zinc-blende MgSe (F-43m); HSE06+D3(BJ); calculated Eg^dir: 3.653 eV; vs measured: band gap 4.05 eV (zinc blende, 300 K)
HfZrGe2O8 (Pmm2); GLLB-SC; calculated Eg^dir: 2.657 eV
orthorhombic In8P7As (Fmm2), +2% (001) biaxial strain; HSE06@PBE; calculated Eg^dir: 0.951 eV
tetragonal InGaN2 (P-4m2); PBE0; calculated Eg^dir: 1.991 eV; vs measured: In0.5Ga0.5N (alloy, wurtzite, P63mc): band gap 1.75 eV (film, 295 K, optical absorption)
rhombohedral InGa4AlP6 (R3), +2% biaxial strain parallel to (0001), zero out-of-plane strain; HSE06@PBE; calculated Eg^dir: 1.784 eV
LaCuHf2O6 (P4/mmm); HSEsol; calculated Eg^dir: 2.749 eV
trigonal Mg8S7Se (P3m1), uniaxially strained by +1% along [0001], zero transverse strain; HSE06@PBE; calculated Eg^dir: 3.637 eV
β-Ge3N4 (P63/m), uniaxial strain ε = +0.8% along [0001]; GLLB-SC; calculated Eg^dir: 3.250 eV
KInS2 (R-3m), +0.75% biaxial strain in the (0001) plane; PBEsol; calculated Eg^dir: 2.095 eV
tetragonal HfZrO4 (P-4m2), -1.5% (001) biaxial strain; PBE; calculated Eg^dir: 4.451 eV
tetragonal MoWO6 (P4mm), +1.2% (110) biaxial strain; HSE06@PBE (remark: doubtful: the cells may differ in a second way, such as a distortion that only some of them made, so their differences needn't come from the stated change); calculated Eg^dir: 1.426 eV
orthorhombic Ta2O5 (Pmmn); HSE06@PBE; calculated Eg^dir: 4.700 eV; vs measured: Ta2O5 (Amm2): band gap 4.0 eV (powder, diffuse reflectance)
W2SSe3 (Pmn21), +5.4% shear strain between [100] and [010]; r2SCAN+D3(BJ); calculated Eg^dir: 1.351 eV
trigonal Cu2AlGaO4 (P-3m1); GW (G0W0@PBE); calculated Eg^dir: 3.253 eV
trigonal K3NaCr2O8 (P-3m1), uniaxially strained by +3% along [0001], zero transverse strain; LDA; calculated Eg^dir: 2.900 eV
trigonal Mg3ZnO4 (P3m1), -3% (11-20) biaxial strain; PBE0; calculated Eg^dir: 4.680 eV
wurtzite CdTe; HSE06; calculated Eg^dir: 1.421 eV; vs measured: CdTe (P63mc): band gap 1.47 eV (film, UV-Vis absorption)
orthorhombic GeF2 (P212121), -1% (100) biaxial strain; GLLB-SC; calculated Eg^dir: 6.752 eV
ScGe2SbTe5 (P3m1), -1% biaxial strain in the (0001) plane; revTPSS; calculated Eg^dir: 0.462 eV
zinc-blende ZnS (F-43m); PBEsol+U; calculated Eg^dir: 2.820 eV; vs measured: band gap 3.6 eV (sphalerite)
hexagonal W3MoSe8 (P-6m2), -1% (0001) biaxial strain; GFN1-xTB (tight binding); calculated Eg^dir: 1.410 eV
cubic RbKCa2F6 (Fm-3m); HSE06@PBE; calculated Eg^dir: 8.389 eV
tetragonal Ga2AlP3 (I-4m2), -0.8% (001) biaxial strain; r²SCAN; calculated Eg^dir: 2.171 eV
monoclinic Ge2Si5 (Cm), external pressure of 1 GPa; HSE06; calculated Eg^dir: 1.272 eV
PbClBr (P4/nmm); GW (G0W0@PBE); calculated Eg^dir: 4.010 eV
orthorhombic GeSi3O8 (Cmmm), +3% (010) biaxial strain; PBE; calculated Eg^dir: 2.873 eV
14H-SiC (P3m1); vdW-DF-cx; calculated Eg^dir: 2.879 eV; vs measured: SiC (cubic, F-43m): smallest direct gap 6.0 eV (300 K)
InGaSe2 (P63mc); PBE+D3; calculated Eg^dir: 0.394 eV
trigonal WSSe (P-3m1); GW (G0W0@LDA) (remark: doubtful); calculated Eg^dir: 2.297 eV; vs measured: WSSe (alloy, P63/mmc): optical gap 1.77 eV (1 layer, micro-photoluminescence peak)
tetragonal AlAsO4 (I-4), uniaxially strained by -3% along [001], zero transverse strain; GW (G0W0@PBE); calculated Eg^dir: 7.755 eV
tetragonal Ti2CO2 (I-4m2); GW (G0W0@PBE); calculated Eg^dir: 1.762 eV
BaAg2TiSe4 (I222), +2% biaxial strain in the (001) plane, other dimensions held; PBEsol (remark: doubtful: the gap is so narrow that the bands may be crossed or inverted); calculated Eg^dir: 0.134 eV